1. scheelite-type CaMoO4 (space group I41/a), +4.5% shear strain between [110] and [001]: WC computed energy band gap 3.2 eV; vs experiment: unstrained CaMoO4 (I41/a): band gap 3.87 eV (powder, optical band gap)
2. LaBr3 (space group R-3): HSE06+D3 C13 2.19 GPa, C33 9.07 GPa, C44 1.93 GPa, isotropic Poisson ratio (VRH) 0.349
3. NbSe2 (space group P63mc), +0.5% uniaxial strain along [11-20]: r²SCAN+D3(BJ) density of states within about 0.4 eV of the Fermi energy 0.722 states/eV per atom, strain energy per atom 0.155 meV per atom, σ (uniaxial, tension positive) 0.649 GPa
4. MnTa₄ (space group I4/m): MACE-MPA-0 (machine-learned potential) average volume per atom 17 A^3/atom
5. Ga3AlN3P (space group R3m), -1.5% biaxial strain in the (0001) plane: evGW@r²SCAN computed smallest direct gap 1.054 eV
6. MoS₄Se₂V₂ (space group P3m1): r²SCAN+rVV10 magnetic moment per atom 0.2 μ_B/atom
7. Co₂Hf₄IrRh (space group Amm2): DFT-HSE06 (remark: doubtful: it includes the strain energy of another functional's geometry) enthalpy of formation -0.6 eV atom⁻¹
8. CdSc₂Zr (space group P4/mmm), +0.75% biaxial strain in the (001) plane: PET-OMat-S (machine-learned potential) average volume per atom 23 A^3/atom
9. Bi₄LiNb₃O₁₄ (space group C2/c): DFT-r2SCAN hole conductivity effective mass (directional harmonic mean) 1.288 m_0
10. HgTe₃Zn₂ (space group Imm2): PET-OMAD-S (machine-learned potential) lowest optical-branch frequency at the BZ center (negative for an imaginary mode) 29.23 cm^-1
11. BiSbSe₃ (space group C2/m): r²SCAN+D3(BJ) computed energy band gap 0.6 eV
12. Ni3Cd (space group I4/mmm), on the lattice of Ni3Ga: OFR2 density of states within about 0.2 eV of the Fermi energy 1.135 states/eV per atom, Fermi velocity averaged over the Fermi surface 2.052 10⁵ m/s, spin polarisation near the Fermi level -61.60 %, largest local magnetic moment (spin contribution) 0.408 Bohr magnetons
13. C₉H₃BCl₄F₂N₂ (space group P1̄): r²SCAN+D4 (remark: doubtful) hole conductivity effective mass (directional harmonic mean) 3.201 m_0
14. Si₂W₃ (space group P4/mbm): DFT-PBEsol computed energy band gap 0.0 eV
15. VCo3 (space group P63/mmc), +3% biaxial strain in the (0001) plane: MS0 density of states within about 0.4 eV of the Fermi energy 0.667 states/eV per atom
16. Al₄Au₄Ni₃PdPt₄ (space group I4mm): PET-OMat-S (machine-learned potential) (remark: without LO-TO splitting) top zone-centre optical mode 389 cm^-1